Relaxed structures from a DFT study of Se on O's site in BaTiO3 (R3m)

They can include metastable forms and reference structures, such as a clean host or a free molecule. Learned potentials proposed many of the starting structures, and made any amorphous part.

A periodic cell (Ba12O35SeTi12, charge +1, net moment 1 μB), relaxed in DD-RSH-CAM with forces of up to 0.10 eV/Å left:
60
Lattice="-5.6797 6.5584 -4.6628 2.8399 8.198 4.6628 5.6797 6.5584 -4.6628" pbc="T T T"
O -2.831 9.789 -6.924
O 2.825 9.784 -6.857
O -1.357 12.308 -6.905
O 1.429 12.258 -6.913
O 0.132 14.618 -6.947
Ti -0.036 13.162 -5.951
Ba -2.762 11.51 -4.717
Ba 2.776 11.511 -4.742
O -2.857 6.505 -4.551
Ba -0.018 6.639 -4.638
O -4.124 8.966 -4.644
O 4.406 9.058 -4.555
O 2.84 6.489 -4.55
O -1.337 9.048 -4.549
O 1.432 9.053 -4.503
O 0.016 11.427 -4.544
O 1.466 13.939 -4.545
O 4.217 13.905 -4.482
Ba 0.123 16.313 -4.524
O 2.843 16.318 -4.539
Ti -0.002 9.867 -3.592
Ti 2.824 14.721 -3.573
Ti -3.001 4.991 -3.546
Ba -0.113 13.157 -2.376
Ba 5.756 13.249 -2.353
O 1.385 5.749 -2.266
Ba 2.745 8.04 -2.341
Ba -2.786 8.188 -2.32
O -4.169 10.622 -2.302
O -1.367 15.59 -2.25
Ba 2.821 18.031 -2.342
O -1.381 5.77 -2.191
O 0.008 8.139 -2.184
Se 4.266 10.599 -2.199
O -1.45 10.675 -2.219
O 1.359 10.764 -2.15
O -2.845 13.043 -2.223
O 1.397 15.608 -2.219
O 4.306 15.604 -2.189
O 2.683 13.183 -2.136
Ti 0.003 6.516 -1.275
Ti -2.859 11.458 -1.307
Ti -0.004 16.397 -1.289
Ti 5.653 16.42 -1.261
Ti 2.471 11.725 -1.08
O 0.163 4.846 -0.004
O 4.249 7.428 0.039
Ba -0.072 9.809 0.015
Ba 8.474 14.735 -0.026
O 1.472 7.394 0.112
O -1.413 12.322 0.118
O 4.234 12.316 0.083
O 7.024 12.276 0.065
O 2.73 9.814 0.19
O 1.338 12.336 0.191
Ti 0.234 3.259 0.886
Ti 2.809 8.258 1.035
Ti 5.643 13.068 1.012
Ba 2.816 11.478 2.298
O 1.386 9.033 2.466

A periodic cell (Ba12O35SeTi12), relaxed in DD-RSH-CAM with forces of up to 0.13 eV/Å left:
60
Lattice="-5.6797 6.5584 -4.6628 2.8399 8.198 4.6628 5.6797 6.5584 -4.6628" pbc="T T T"
O 0.115 14.615 -6.971
O -2.822 9.798 -6.902
O 2.831 9.778 -6.865
O -1.354 12.312 -6.89
O 1.427 12.261 -6.91
Ti -0.03 13.156 -5.956
O 4.423 8.963 -4.695
Ba -2.792 11.498 -4.697
Ba 2.789 11.492 -4.721
O 2.861 6.524 -4.553
Ba -0.004 6.635 -4.639
O -4.137 8.96 -4.628
O -2.847 6.502 -4.548
O -1.349 9.05 -4.543
O 1.42 9.074 -4.493
O 0.004 11.439 -4.548
O 1.461 13.949 -4.548
O 4.209 13.909 -4.477
Ba 0.114 16.341 -4.526
O 2.85 16.326 -4.532
Ti 5.808 9.766 -3.804
Ti -0.012 9.881 -3.581
Ti 2.824 14.723 -3.564
Ba 2.761 8.092 -2.352
Ba -0.112 13.167 -2.375
Ba -2.798 8.191 -2.324
O -4.108 10.617 -2.302
Ba 5.745 13.216 -2.338
Ba 2.831 18.026 -2.332
O -1.38 5.768 -2.194
O 1.399 5.771 -2.229
O 0 8.141 -2.179
Se 4.286 10.632 -2.192
O -1.437 10.674 -2.22
O -2.836 13.054 -2.229
O -1.367 15.598 -2.245
O 1.401 15.613 -2.2
O 4.305 15.595 -2.189
O 1.288 10.777 -2.144
O 2.67 13.18 -2.145
Ti 0.013 6.517 -1.271
Ti -2.867 11.445 -1.309
Ti -0.007 16.407 -1.27
Ti 5.699 16.398 -1.27
Ti 2.473 11.685 -1.124
O 0.129 4.815 -0.021
O 4.242 7.432 0.043
Ba -0.076 9.808 0.017
Ba 8.491 14.708 -0.038
O 1.46 7.381 0.11
O -1.389 12.322 0.13
O 7.037 12.286 0.072
O 2.721 9.809 0.176
O 1.352 12.329 0.187
O 4.234 12.411 0.183
Ti 2.804 8.246 1.029
Ti 5.647 13.095 1.035
Ti -0.129 13.177 1.12
Ba 2.833 11.481 2.278
O 1.383 9.015 2.416

A periodic cell (Ba12O35SeTi12, charge +2), relaxed in HSE06:
60
Lattice="-5.6797 6.5584 -4.6628 2.8399 8.198 4.6628 5.6797 6.5584 -4.6628" pbc="T T T"
Ba -0.029 9.853 -6.984
O 1.399 12.252 -6.939
O 0.182 14.638 -6.935
O 2.805 9.757 -6.836
Ti 0.035 13.266 -5.878
Ba 5.656 6.588 -4.666
O -4.2 8.923 -4.704
Ba 2.694 11.503 -4.73
Ba -2.696 11.553 -4.705
O 1.443 18.788 -4.672
O 2.838 6.501 -4.597
Ba -0.044 6.594 -4.59
O -1.413 8.996 -4.595
O 1.389 8.971 -4.568
O -0.011 11.399 -4.587
O 4.256 13.816 -4.563
O 1.402 13.908 -4.613
O 2.847 16.25 -4.551
Ba 0.069 16.401 -4.551
O -2.847 6.468 -4.545
O 4.255 9.433 -3.933
Ti -2.992 4.991 -3.518
Ti 2.896 5.02 -3.466
Ti -0.01 9.914 -3.536
Ti 2.746 14.766 -3.524
O 1.478 5.599 -2.42
O 4.247 5.721 -2.355
Se 4.231 10.451 -2.374
Ba -0.088 13.149 -2.35
Ba 2.614 8.034 -2.269
Ba -2.75 8.208 -2.323
O -4.096 10.631 -2.34
Ba 5.724 13.196 -2.279
O 4.245 15.529 -2.277
O -1.348 15.58 -2.267
O 1.434 15.551 -2.288
O 0.041 17.96 -2.295
O -1.405 5.697 -2.193
O -0.017 8.049 -2.173
O -1.418 10.651 -2.248
O 1.303 10.651 -2.239
O -2.811 13.076 -2.219
O 2.661 13.133 -2.229
Ti 0.036 16.428 -1.279
Ti 5.499 16.356 -1.287
Ti -2.816 11.584 -1.202
Ti -0.173 6.544 -1.126
Ti 2.529 11.707 -1.089
O 4.161 12.092 -0.201
O 0.251 4.877 -0.021
O 4.254 7.408 0
Ba -0.056 9.814 -0.001
O -1.426 12.286 0.097
O 1.333 12.298 0.137
O 1.467 7.375 0.156
O 2.713 9.777 0.16
Ti 0.476 3.411 1.008
Ti 2.819 8.257 1.066
Ba 2.828 11.476 2.286
O 1.378 9.08 2.554

A periodic cell (Ba12O35SeTi12, charge +3, atomic moments summing to 0.8 μB), relaxed in r2SCAN with forces of up to 0.14 eV/Å left:
60
Lattice="-5.6797 6.5584 -4.6628 2.8399 8.198 4.6628 5.6797 6.5584 -4.6628" pbc="T T T"
O -2.801 9.808 -6.958
O 1.426 12.272 -6.981
O 0.104 14.616 -7.009
O 2.876 9.851 -6.905
O -1.405 12.286 -6.926
Ti 2.744 8.347 -5.819
Ti -0.142 13.062 -5.821
Ba 2.683 11.561 -4.775
O -4.12 9.003 -4.715
O -1.373 13.952 -4.702
Ba 2.811 21.172 -4.719
O -2.821 6.552 -4.599
Ba -0.002 6.625 -4.64
O 4.392 8.895 -4.646
O -1.335 9.059 -4.595
O 1.5 9.063 -4.608
O -0.022 11.496 -4.63
O 1.485 13.979 -4.588
O 4.29 13.982 -4.585
O 2.881 16.454 -4.65
O 2.856 6.531 -4.543
Ba 0.072 16.32 -4.549
O 5.308 11.326 -3.97
Ti 5.865 9.352 -3.63
Ti -2.982 5.011 -3.515
Ti -0.101 9.919 -3.522
Ti 2.837 14.652 -3.479
Se 4.486 10.846 -2.438
Ba -0.008 3.299 -2.337
Ba 2.782 8.136 -2.307
Ba -2.79 8.161 -2.283
O 0.027 8.235 -2.286
O -4.179 10.582 -2.279
O -1.383 10.672 -2.315
O 1.46 10.772 -2.275
Ba -0.059 13.146 -2.332
O 2.822 13.228 -2.251
O -1.344 15.591 -2.32
O 1.46 15.612 -2.291
Ba 2.821 18.04 -2.338
O 1.373 5.73 -2.182
O -1.363 5.78 -2.182
Ba 5.788 13.427 -2.248
O 4.33 15.656 -2.243
Ti -0.023 6.727 -1.263
Ti 0.037 16.377 -1.301
Ti -2.908 11.357 -1.134
Ti 2.566 11.615 -1.001
O 2.96 9.971 -0.133
Ba 2.802 4.93 0.028
O 1.445 7.401 0.035
O -1.383 12.326 0.045
O 7.084 12.286 -0.004
Ba -0.031 9.87 0.059
O 1.376 12.349 0.114
O 4.252 12.366 0.075
Ti 5.636 13.109 1.094
Ti 2.797 8.16 1.196
O 2.864 6.619 2.277
O 1.54 9.071 2.268

A periodic cell (Ba12O35SeTi12, charge +2), relaxed in DD-RSH-CAM:
60
Lattice="-5.6797 6.5584 -4.6628 2.8399 8.198 4.6628 5.6797 6.5584 -4.6628" pbc="T T T"
Ba -0.026 9.856 -6.983
O 1.4 12.253 -6.939
O 0.192 14.637 -6.929
O 2.788 9.753 -6.843
Ti 0.061 13.267 -5.885
Ba 5.66 6.602 -4.673
O -4.186 8.94 -4.704
Ba 2.694 11.494 -4.735
Ba -2.688 11.562 -4.714
O 1.453 18.787 -4.681
O 2.835 6.495 -4.595
Ba -0.044 6.596 -4.578
O -1.406 8.996 -4.595
O 1.394 8.968 -4.571
O -0.009 11.397 -4.585
O 4.257 13.806 -4.567
O 1.4 13.902 -4.613
O -2.851 6.462 -4.536
O 2.845 16.238 -4.543
Ba 0.074 16.406 -4.548
O 4.283 9.453 -3.918
Ti -2.992 4.986 -3.526
Ti 2.914 5.033 -3.457
Ti -0.023 9.929 -3.535
Ti 2.744 14.764 -3.509
O 1.5 5.587 -2.429
O 4.255 5.727 -2.36
Se 4.243 10.458 -2.372
O -4.079 10.64 -2.353
Ba -0.089 13.156 -2.353
Ba 2.606 8.039 -2.272
Ba -2.747 8.21 -2.318
O -1.409 10.649 -2.259
Ba 5.733 13.211 -2.276
O 4.229 15.522 -2.277
O -1.341 15.588 -2.26
O 1.429 15.554 -2.288
O 0.053 17.958 -2.298
O -1.403 5.692 -2.189
O -0.017 8.036 -2.164
O 1.3 10.65 -2.248
O -2.803 13.076 -2.216
O 2.642 13.131 -2.228
Ti 0.037 16.44 -1.279
Ti 5.479 16.357 -1.295
Ti -2.818 11.592 -1.202
Ti -0.18 6.543 -1.116
Ti 2.515 11.709 -1.098
O 4.131 12.079 -0.226
O 0.263 4.884 -0.026
O 4.254 7.413 0.005
Ba -0.054 9.808 -0.001
O -1.431 12.29 0.089
O 1.317 12.299 0.131
O 1.475 7.373 0.16
O 2.705 9.76 0.171
Ti 0.491 3.427 1.003
Ti 2.834 8.243 1.055
Ba 2.829 11.473 2.272
O 1.356 9.093 2.574
